Compound & Space group & Method & Result & lab value \\
\hline
monoclinic ordered Hf$_{0.5}$Zr$_{0.5}$O$_2$ & P2$_1$/c & Boltzmann equation in r²SCAN & wave-like tunneling fraction of the lattice thermal conductivity at room temperature from the Boltzmann transport equation with r2SCAN 2.87 %; highest-to-lowest directional ratio of lattice thermal conductivity κ$_l$ at room temperature obtained by solving the BTE with r2SCAN force constants 1.33; κ$_{lat}$ along the lowest-conductivity axis (T = 300 K, BTE, r²SCAN) 12.85 W m-1 K-1; r2SCAN average phonon linewidth-to-frequency ratio at room temperature 1.8 %; r²SCAN-calculated mean κ$_{ph}$ at room temperature 14.45 W m-1 K-1 & - \\
γ-O$_7$Si$_2$Y$_2$ & - & Boltzmann equation in r²SCAN & wave-like tunneling fraction of the lattice thermal conductivity at room temperature from the Boltzmann transport equation with r2SCAN 6.47 %; highest-to-lowest directional ratio of lattice thermal conductivity κ$_l$ at room temperature obtained by solving the BTE with r2SCAN force constants 1.23; κ$_{lat}$ along the lowest-conductivity axis (T = 300 K, BTE, r²SCAN) 5.33 W m-1 K-1; r2SCAN average phonon linewidth-to-frequency ratio at room temperature 1.8 %; r²SCAN-calculated mean κ$_{ph}$ at room temperature 5.87 W m-1 K-1 & O7Si2Y2 (C2/m): thermal conductivity = 6.3 W/(m K) (polycrystal, 295 K, steady-state thermoreflectance) \\
orthorhombic InP$_3$Sr$_3$ & Pnma & Boltzmann equation in r²SCAN+rVV10 & wave-like tunneling fraction of the lattice thermal conductivity at room temperature from the Boltzmann transport equation with r2SCAN 8.87 %; highest-to-lowest directional ratio of lattice thermal conductivity κ$_l$ at room temperature obtained by solving the BTE with r2SCAN force constants 2.35; κ$_{lat}$ along the lowest-conductivity axis (T = 300 K, BTE, r²SCAN) 1.41 W m-1 K-1; average frequency-normalised phonon linewidth at room temperature (Boltzmann transport, r2SCAN) 1.79 %; Tr(κ$_L$)/3 at room temperature from DFT (r2SCAN) and the Boltzmann transport equation 2.13 W m-1 K-1 & - \\
α-spodumene (AlLiO$_6$Si$_2$) & - & Boltzmann equation in r²SCAN & wave-like tunneling fraction of the lattice thermal conductivity at room temperature from the Boltzmann transport equation with r2SCAN 20.00 %; highest-to-lowest directional ratio of lattice thermal conductivity κ$_l$ at room temperature obtained by solving the BTE with r2SCAN force constants 1.79; κ$_{lat}$ along the lowest-conductivity axis (T = 300 K, BTE, r²SCAN) 3.61 W m-1 K-1; r2SCAN average phonon linewidth-to-frequency ratio at room temperature 4.9 %; r²SCAN-calculated mean κ$_{ph}$ at room temperature 4.66 W m-1 K-1 & thermal conductivity = 5.65 W/(m K) (spodumene, 298 K, natural) \\
SrTeO4 & Pbcn & Boltzmann equation in r²SCAN & wave-like tunneling fraction of the lattice thermal conductivity at room temperature from the Boltzmann transport equation with r2SCAN 7.00 %; highest-to-lowest directional ratio of lattice thermal conductivity κ$_l$ at room temperature obtained by solving the BTE with r2SCAN force constants 2.19; κ$_{lat}$ along the lowest-conductivity axis (T = 300 K, BTE, r²SCAN) 1.80 W m-1 K-1; average frequency-normalised phonon linewidth at room temperature (Boltzmann transport, r2SCAN) 1.80 %; r²SCAN-calculated mean κ$_{ph}$ at room temperature 3 W m-1 K-1 & - \\
CuIn2AsSe2 & I-4m2 & Boltzmann equation in r²SCAN+rVV10 & wave-like tunneling fraction of the lattice thermal conductivity at room temperature from the Boltzmann transport equation with r2SCAN 1.45 %; average frequency-normalised phonon linewidth at room temperature (Boltzmann transport, r2SCAN) 2.73 % & - \\
cubic Ge$_3$O$_8$Zn$_2$ & P4$_3$32 & Boltzmann equation in r²SCAN & wave-like tunneling fraction of the lattice thermal conductivity at room temperature from the Boltzmann transport equation with r2SCAN 4.65 %; highest-to-lowest directional ratio of lattice thermal conductivity κ$_l$ at room temperature obtained by solving the BTE with r2SCAN force constants 1.00; κ$_{lat}$ along the lowest-conductivity axis (T = 300 K, r²SCAN) 10.97 W m-1 K-1; average frequency-normalised phonon linewidth at room temperature (Boltzmann transport, r2SCAN) 1.44 %; Tr(κ$_L$)/3 at room temperature from DFT (r2SCAN) and the Boltzmann transport equation 10.97 W m-1 K-1 & - \\
monoclinic Cd$_2$S$_3$Zn & Cc & Boltzmann equation in r²SCAN+rVV10 & wave-like tunneling fraction of the lattice thermal conductivity at room temperature from the Boltzmann transport equation with r2SCAN 1.49 %; highest-to-lowest directional ratio of lattice thermal conductivity κ$_l$ at room temperature obtained by solving the BTE with r2SCAN force constants 1.15; κ$_{lat}$ along the lowest-conductivity axis (T = 300 K, BTE, r²SCAN) 6.68 W m-1 K-1; average frequency-normalised phonon linewidth at room temperature (Boltzmann transport, r2SCAN) 0.94 %; Tr(κ$_L$)/3 at room temperature from DFT (r2SCAN) and the Boltzmann transport equation 7.20 W m-1 K-1 & - \\
orthorhombic GaPr$_3$Se$_2$ & Immm & Boltzmann equation in r²SCAN & wave-like tunneling fraction of the lattice thermal conductivity at room temperature from the Boltzmann transport equation with r2SCAN 0.66 %; average frequency-normalised phonon linewidth at room temperature (Boltzmann transport, r2SCAN) 0.47 % & - \\
hexagonal BaCa$_2$O$_{12}$Y$_6$ & P$\bar{6}$ & Boltzmann equation in r²SCAN & wave-like tunneling fraction of the lattice thermal conductivity at room temperature from the Boltzmann transport equation with r2SCAN 16.63 %; highest-to-lowest directional ratio of lattice thermal conductivity κ$_l$ at room temperature obtained by solving the BTE with r2SCAN force constants 2.41; κ$_{lat}$ along the lowest-conductivity axis (T = 300 K, BTE, r²SCAN) 2.29 W m-1 K-1; average frequency-normalised phonon linewidth at room temperature (Boltzmann transport, r2SCAN) 3.22 %; r²SCAN-calculated mean κ$_{ph}$ at room temperature 3.37 W m-1 K-1 & - \\
ZnBeSe2 & I-42d & Boltzmann equation in r²SCAN & wave-like tunneling fraction of the lattice thermal conductivity at room temperature from the Boltzmann transport equation with r2SCAN 0.98 %; highest-to-lowest directional ratio of lattice thermal conductivity κ$_l$ at room temperature obtained by solving the BTE with r2SCAN force constants 1.02; κ$_{lat}$ along the lowest-conductivity axis (T = 300 K, BTE, r²SCAN) 17.78 W m-1 K-1; average frequency-normalised phonon linewidth at room temperature (Boltzmann transport, r2SCAN) 0.55 %; Tr(κ$_L$)/3 at room temperature from DFT (r2SCAN) and the Boltzmann transport equation 17.90 W m-1 K-1; r²SCAN κ$_l$,avg at room temperature and grain size d = 20 nm 3.52 W m-1 K-1 & - \\
Ca3UO6 & R-3 & Boltzmann equation in r²SCAN & wave-like tunneling fraction of the lattice thermal conductivity at room temperature from the Boltzmann transport equation with r2SCAN 6.80 %; highest-to-lowest directional ratio of lattice thermal conductivity κ$_l$ at room temperature obtained by solving the BTE with r2SCAN force constants 1.05; κ$_{lat}$ along the lowest-conductivity axis (T = 300 K, BTE, r²SCAN) 6.03 W m-1 K-1; r2SCAN average phonon linewidth-to-frequency ratio at room temperature 1.6 %; Tr(κ$_L$)/3 at room temperature from DFT (r2SCAN) and the Boltzmann transport equation 6.22 W m-1 K-1 & - \\